Calculated properties

Compound  Symmetry  Case  Method  Remark  Result  measured
rhombohedral Fe2S3  R-3, #148  -  DFT-PBEsol  doubtful: the average over energy may be far from the value at the Fermi level itself, and can even change the other way  average DOS within approximately ±0.2 eV of the Fermi level 0.962 states/eV per atom  -
NbCu3Al  Cmcm  -  DFT-HSE06  -  average DOS within approximately ±0.2 eV of the Fermi level 0.355 states/eV per atom  -
tetragonal Ni5Pd  P4/mmm, #123  ferromagnetic configuration  DFT-r2SCAN  -  average DOS within approximately ±0.2 eV of the Fermi level 1.277 states/eV per atom; electron spin polarization in an energy window around EF -76.30 %; maximum spin magnetic moment on a single atom 0.811 Bohr magnetons  -
AlB2-type B2Nb  P6/mmm, #191  shear strain of +4.5% between the [11-20] and [0001] directions  DFT-PBEsol  -  average DOS within approximately ±0.2 eV of the Fermi level 0.335 states/eV per atom; mean Fermi speed 8.202 10⁵ m/s; strain energy per atom 13.88 meV per atom; shear stress component 10.83 GPa  -
cubic Fe2Np  Fd-3m, #227  -  MS-B86bl  doubtful  average DOS within approximately ±0.2 eV of the Fermi level 2.072 states/eV per atom; electron spin polarization in an energy window around EF -75.07 %; maximum spin magnetic moment on a single atom 3.370 Bohr magnetons  ordered moment = 1.05 μB (powder, for Fe, 5 K, polarized neutron diffraction in high field)
orthorhombic Mn4PbSi3Sr2  Amm2, #38  -  BEEF-vdW  -  average DOS within approximately ±0.2 eV of the Fermi level 0.476 states/eV per atom; electron spin polarization in an energy window around EF 6.46 %; maximum spin magnetic moment on a single atom 2.106 Bohr magnetons  -
A15 AuV3  -  [001] axis strained uniaxially by +1%  WC  -  average DOS within approximately ±0.2 eV of the Fermi level 1.797 states/eV per atom  -
monoclinic FeOsP2  P2_1/m, #11  -  DFT-PBEsol  doubtful: the average over energy may be far from the value at the Fermi level itself, and can even change the other way  average DOS within approximately ±0.2 eV of the Fermi level 0.451 states/eV per atom  -
tetragonal CdSn2Te3  I4/mmm, #139  -  vdW-DF2  -  average DOS within approximately ±0.2 eV of the Fermi level 0.205 states/eV per atom  -
cubic Au3Cr  Pm-3m, #221  biaxially strained by +2% in the (001) plane, cell otherwise fixed  TM  -  average DOS within approximately ±0.2 eV of the Fermi level 0.449 states/eV per atom; mean Fermi speed 5.318 10⁵ m/s; electron spin polarization in an energy window around EF 2.87 %; maximum spin magnetic moment on a single atom 3.815 Bohr magnetons  -
rhombohedral C2Sc3  R-3m, #166  under 15 GPa pressure  DFT (LDA)  -  average DOS within approximately ±0.2 eV of the Fermi level 0.532 states/eV per atom  -
trigonal Co4NiPd  P3m1, #156  -  DFT (LDA)  -  average DOS within approximately ±0.2 eV of the Fermi level 0.878 states/eV per atom; electron spin polarization in an energy window around EF -61.46 %; maximum spin magnetic moment on a single atom 1.761 Bohr magnetons  -
monoclinic MnNi4Pt  C2/m, #12  -  DFT-PBEsol  -  average DOS within approximately ±0.2 eV of the Fermi level 1.297 states/eV per atom; electron spin polarization in an energy window around EF -3.24 %; maximum spin magnetic moment on a single atom 3.150 Bohr magnetons  -
tetragonal Cr2Rh3  I4/mmm, #139  shear strain of +6.75% between the [110] and [001] directions  DFT-PBEsol  -  average DOS within approximately ±0.2 eV of the Fermi level 0.986 states/eV per atom; strain energy per atom 32.28 meV per atom; shear stress component 11.81 GPa  -
cubic FeIn4  Im-3m, #229  -  DFT (LDA)  -  average DOS within approximately ±0.2 eV of the Fermi level 0.892 states/eV per atom  -
CaYCu2Ga  Imm2  -  DFT-PBEsol  -  average DOS within approximately ±0.2 eV of the Fermi level 0.504 states/eV per atom; Hill-averaged shear modulus GH 33.06 GPa; aggregate Young's modulus Y (VRH) 86.09 GPa; Poisson's ratio (Hill) 0.302; longitudinal wave speed cL in a polycrystal 4.561 km s⁻¹; polycrystalline shear wave velocity 2.428 km s⁻¹  -
In3AlSb4  P2/m  +1.2% shear strain between [100] and [010]  DFT-r2SCAN  -  average DOS within approximately ±0.2 eV of the Fermi level 0.601 states/eV per atom; strain energy per atom 0.271 meV per atom; shear stress component 0.264 GPa  -
orthorhombic CN2V3W  Imm2, #44  (010) biaxial strain, ε = -1.2%  DFT-r2SCAN  -  average DOS within approximately ±0.2 eV of the Fermi level 0.538 states/eV per atom; strain energy per atom 7.307 meV per atom; average in-plane normal stress (+ tensile, − compressive) -9.867 GPa  -
trigonal VWZn  P3m1, #156  biaxially strained by +2% in the (11-20) plane, cell otherwise fixed  BEEF-vdW  -  average DOS within approximately ±0.2 eV of the Fermi level 0.890 states/eV per atom; mean Fermi speed 2.668 10⁵ m/s; strain energy per atom 15.18 meV per atom; average in-plane normal stress (+ tensile, − compressive) 7.932 GPa  -
L12 Ni3Sn  Pm-3m  -1% biaxial strain in the (001) plane  optB88-vdW  doubtful: the average over energy may be far from the value at the Fermi level itself, and can even change the other way  average DOS within approximately ±0.2 eV of the Fermi level 0.719 states/eV per atom  -
Hf3Zr3PtSb2  P-62m  +1% biaxial strain in the (0001) plane  optB88-vdW  -  average DOS within approximately ±0.2 eV of the Fermi level 0.616 states/eV per atom  -
cubic Ba2FeRuSe6  Fm-3m, #225  -  WC  -  average DOS within approximately ±0.2 eV of the Fermi level 1.141 states/eV per atom; electron spin polarization in an energy window around EF -8.95 %; maximum spin magnetic moment on a single atom 2.750 Bohr magnetons  -
tetragonal Fe2SiZn  P4/mmm, #123  [001] axis strained uniaxially by +3%  DFT (LDA)  -  average DOS within approximately ±0.2 eV of the Fermi level 0.973 states/eV per atom; mean Fermi speed 2.712 10⁵ m/s; electron spin polarization in an energy window around EF -60.58 %; maximum spin magnetic moment on a single atom 0.667 Bohr magnetons; MAE per atom (> 0 for easy axis) 0.032 meV per atom; MCA energy density (+ easy axis, − easy plane) 0.459 MJ/m³  -
Hf2TaRu  P4/mmm  -  r2SCAN+SOC  -  average DOS within approximately ±0.2 eV of the Fermi level 0.833 states/eV per atom  -
Ag4Sb  C2/m  -  optB86b-vdW  -  average DOS within approximately ±0.2 eV of the Fermi level 0.284 states/eV per atom  -
orthorhombic NiTaTi2  Ama2, #40  -  DFT (LDA)  -  average DOS within approximately ±0.2 eV of the Fermi level 0.964 states/eV per atom  -
tetragonal MoPd7  I4/mmm, #139  (100) biaxial strain, ε = -1.5%  DFT-r2SCAN  -  average DOS within approximately ±0.2 eV of the Fermi level 0.836 states/eV per atom; strain energy per atom 5.407 meV per atom; average in-plane normal stress (+ tensile, − compressive) -3.967 GPa  -
hexagonal GaN2Ni4Zn  P-6m2, #187  -  DFT-r2SCAN  -  average DOS within approximately ±0.2 eV of the Fermi level 0.680 states/eV per atom; Hill-averaged shear modulus GH 68.87 GPa; aggregate Young's modulus Y (VRH) 182.0 GPa; c11 239.1 GPa; c12 106.3 GPa; c13 145.6 GPa  -
VNi2Si2  I4/mmm  -  TM  -  average DOS within approximately ±0.2 eV of the Fermi level 0.347 states/eV per atom; electron spin polarization in an energy window around EF -51.38 %; maximum spin magnetic moment on a single atom 0.858 Bohr magnetons  -
tetragonal F2MoOTl  P4/mmm, #123  -  DFT (LDA)  -  average DOS within approximately ±0.2 eV of the Fermi level 0.610 states/eV per atom  -
orthorhombic CdIr2Nd  Pmma, #51  lattice parameters set to NdCo2Cd values  DFT-HSE06  -  average DOS within approximately ±0.2 eV of the Fermi level 0.434 states/eV per atom  -
Ca2IrGaO6  C2/m  +1.5% biaxial strain in the (010) plane  BLYP  -  average DOS within approximately ±0.2 eV of the Fermi level 0.521 states/eV per atom; electron spin polarization in an energy window around EF -45.03 %; maximum spin magnetic moment on a single atom 0.910 Bohr magnetons  -